Computed values

Formula; Symmetry; Case; Method; Remark; Result; observed
GeSb2Se2Te2; R3m; -; hybrid DFT (HSE06); -; "theoretical width of the largest electronic gap close to EF 0.553 eV; theoretical energy separation between the highest filled and lowest empty states 0.553 eV"; -
chalcopyrite AgInS2; I-42d; (110) surface, 4.2 Å film; DFT-PBE; -; specific surface energy 0.3 J/m²; -
Ni3FeB2 (110) surface; Fmm2; film thickness 7.3 Å; DFT-PBE; -; theoretical bandgap energy 0.0 eV; -
TiNb2TaC4; P2/m; neutral Nb vacancy (site 1 of 2), 32-atom cell, from the pure elements; DFT-PBE; -; defect formation energy 4.9 eV; -
Sn3ZrS8; C2/m; 2D sheet, thickness 1 layer; DFT (LDA); doubtful: it includes the strain energy of another functional's geometry; E_form -0.7 eV per atom; -
hexagonal GaS; -; neutral Li at an interstitial site, simulation box of 32 atoms; PBE+D3(BJ); -; maximum atomic displacement in the host lattice 0.084 Å; -
2H-SnS2; P-3m1; 2D sheet, thickness 1 layer; HSE06@PBE; -; E_vac − E_VBM 7.3 eV; SnS2 (P-3m1): ionisation energy = 6.54 eV
TiCo3Al2; Pmma; -; DFT (r2SCAN); -; "density of states within about 0.4 eV of the Fermi energy 0.339 states/eV per atom; spin polarisation near the Fermi level 50.20 %; max. atomic spin moment ms 0.766 Bohr magnetons"; -
Al3Cu (111) surface; Pm-3m; film thickness 9.1 Å; EAM (force field); -; specific surface energy 1.1 J/m²; -
GaAlNbScSb2; Cm; -; DFT-PBEsol; -; average volume per atom 19 Å3/atom; -
zinc-blende GaAs; F-43m; (110) surface, 8.2 Å film; PBEsol+D3(BJ)+SOC; -; E_vac − E_VBM 5.0 eV; ionisation energy = 5.47 eV ((110) face, 300 K, photoelectric threshold)
Al2CuCo; Pmn21; -; DFT-PBE; doubtful: it includes the strain energy of another functional's geometry; E_form -0.3 eV per atom; -
Sn4Ge2SeTe5; P3m1; -; PBE0; -; "theoretical width of the largest electronic gap close to EF 1.110 eV; theoretical energy separation between the highest filled and lowest empty states 1.110 eV"; -
NbTi2N3 (001) surface; I4/mmm; film thickness 19.2 Å; PET-OMat-S (machine-learned potential); -; specific surface energy 1.2 J/m²; -
anti-CdCl2-type Cs2O; R-3m; (11-20) surface, 10.3 Å film; DFT-PBEsol; -; CBM depth below vacuum 1.4 eV; Cs2O (R-3m): electron affinity = 0.6 eV (n-type)
WNbSe3Te; P3m1; neutral W-on-Se antisite defect (site 1 of 3), 24 atoms per supercell, pure elements as reference; PET-OMat-S (machine-learned potential); doubtful: it includes the strain energy of another functional's geometry; defect formation energy 4.9 eV; -
Hf2ThO6; P-31m; N replacing O, 16.7% N-doped; hybrid DFT (HSE06); -; "theoretical width of the largest electronic gap close to EF 2.674 eV; theoretical energy separation between the highest filled and lowest empty states 2.590 eV; total spin magnetic moment of the cell 1 Bohr magnetons; max. atomic spin moment ms 0.665 Bohr magnetons"; -
BiSbSeTe2; R3m; 2D sheet, N = 3 layers; PBEsol+D3(BJ)+SOC; doubtful; work function 4.9 eV; -
HgZn3Mg4Se2Te6; Cm; -; DFT-PBE; -; theoretical bandgap energy 1.0 eV; -
NiTeSe; P3m1; (11-20) surface, 5.6 Å film; DFT-PBEsol; -; specific surface energy 0.8 J/m²; -
β-CuPd (110) surface; -; film thickness 6.3 Å; DFT-PBEsol; -; "average nearest-neighbor distance ⟨dNN⟩ 2.546 Å; z_max − z_min of the slab's atomic positions 4.153 Å; shortest interatomic distance 2.541 Å"; -
Sr3Ba3P4O16; C2/m; N replacing O (site 1 of 6), 1 out of 16; DFT (LDA); -; "theoretical width of the largest electronic gap close to EF 4.219 eV; theoretical energy separation between the highest filled and lowest empty states 0.123 eV"; -
Pt; -; -; DFT (r2SCAN); -; average volume per atom 15 Å3/atom; volume = 15.09 Å³/atom (diffraction)
wolframite-type TaScO4; -; -; DFT-PBEsol; -; "unit cell dimension a 4.804 Å; lattice parameter b 5.679 Å; unit-cell edge length c 5.104 Å; density 6.917 g cm⁻³; average nearest-neighbor distance ⟨dNN⟩ 1.955 Å; conventional unit cell angle β 91.43 °"; -